Simulation summary

Crystal, Space group, Case, Functional, Remark, ω_max(Γ) [1/cm], measured
ThCN, C2/m, +1% (100) biaxial strain, DFT (r2SCAN), without LO-TO splitting, 1895, -
Cu5Co6Ru3, P3m1, -, PET-OMat-S (machine-learned potential), without LO-TO splitting, 282, -
AlCuNi, P3m1, -, EAM (force field), doubtful: it relaxed to a cell whose proportions differ from the given one's by over 8%; without LO-TO splitting, 250, -
2H-WSe2, -, -2% (0001) biaxial strain, DFT (LDA), without LO-TO splitting, 315, unstrained WSe2 (P63/mmc): highest zone-centre phonon = 310 cm⁻¹ (resonant Raman scattering)
t-HfO2, -, -, DFT-PBE, without LO-TO splitting, 659, HfO2 (P21/c): highest zone-centre phonon = 773 cm⁻¹ (Raman scattering)
Fe2GdGe2, I4/mmm, -, PET-OMat-S (machine-learned potential), without LO-TO splitting, 297, -
CaCN2, R-3m, +1% (0001) biaxial strain, DFT-PBEsol, without LO-TO splitting, 2066, "unstrained CaCN2 (R-3m): highest zone-centre phonon = 2031 cm⁻¹ (powder, IR absorption)"
PbSrTi2O6, P4mm, -, DFT-PBE, without LO-TO splitting, 773, -
Al2NP, P3m1, uniaxial strain ε = +1.2% along [1-100], PET-OMAD-S (machine-learned potential), without LO-TO splitting, 642, -
NbW, Pm-3m, -, DFT-PBE, without LO-TO splitting, 228, -
ordered Cd0.5Hg0.5S, P-4m2, -, MACE-MPA-0 (machine-learned potential), without LO-TO splitting, 255, -
GeScSbS4, I-4m2, -, PET-OMat-S (machine-learned potential), without LO-TO splitting, 241, -
ordered ZnS0.5Se0.5, P-4m2, -, DFT-PBE, without LO-TO splitting, 270, -
anatase-type SnO2, -, -1.2% (001) biaxial strain, DFT-PBEsol, without LO-TO splitting, 752, unstrained SnO2 (P42/mnm): highest zone-centre phonon = 781 cm⁻¹ (Raman)
BaScBO3F2, P-62c, -, DFT-PBEsol, without LO-TO splitting, 1245, -
ordered In0.5Ga0.5Se, R3m, external pressure of 2 GPa, rVV10, without LO-TO splitting, 259, -
Si3As4, P31c, -1.2% (0001) biaxial strain, PET-MAD-S 1.6+D3(BJ) (machine-learned potential), without LO-TO splitting, 442, -
InGa4P2Bi3, R3m, -, PET-MAD-S 1.6 (machine-learned potential), without LO-TO splitting, 340, -
MgSiN2, P3m1, -, RPBE, without LO-TO splitting, 1015, "MgSiN2 (wurtzite-derived orthorhombic, Pna21): highest zone-centre phonon = 1026 cm⁻¹ (powder, Raman)"
Ni3PtGe4, Cmmm, -, DFT-PBEsol, without LO-TO splitting, 215, -
KCl, Fm-3m, on the lattice of RbCl, r2SCAN+D4, without LO-TO splitting, 99, "unstrained KCl (NaCl structure, Fm-3m): zone-centre TO phonon = 142.5 cm⁻¹ (hyper-Raman)"
Si2N2O, Cmc21, -2% uniaxial strain along [100], DFT-PBE, without LO-TO splitting, 1069, -
cubic SrF2, -, -, r2SCAN+rVV10, without LO-TO splitting, 301, "highest zone-centre phonon = 383 cm⁻¹ (fluorite, 300 K)"
HfAl2SrO6, P4/mmm, -, DFT-PBE, without LO-TO splitting, 821, -
FeNi5, P-3m1, -, EAM (force field), without LO-TO splitting, 432, -
CdSiCS, P3m1, uniaxial strain ε = -0.5% along [0001], DFT-PBEsol, without LO-TO splitting, 647, -
15R-SiC, -, -, DFT-PBE, without LO-TO splitting, 911, "highest zone-centre phonon = 965 cm⁻¹ (15R, Raman)"
ordered AlP0.5As0.5, R3m, external pressure of 2 GPa, DFT-PBE, without LO-TO splitting, 421, -
In4Ga3BN8, Pm, -, MACE-MPA-0 (machine-learned potential), without LO-TO splitting, 903, -
GaCu2ScO4, P-3m1, +3% (0001) biaxial strain, DFT (r2SCAN), without LO-TO splitting, 743, -
ordered Si0.5Ge0.3Sn0.2, R3m, -, PET-OMAD-S (machine-learned potential), without LO-TO splitting, 461, -
anatase-type ZrO2, -, uniaxial strain ε = -0.5% along [001], DFT-PBEsol, without LO-TO splitting, 614, "unstrained ZrO2 (monoclinic, P21/c): highest zone-centre phonon = 757 cm⁻¹ (highest Raman-active mode, Raman spectroscopy)"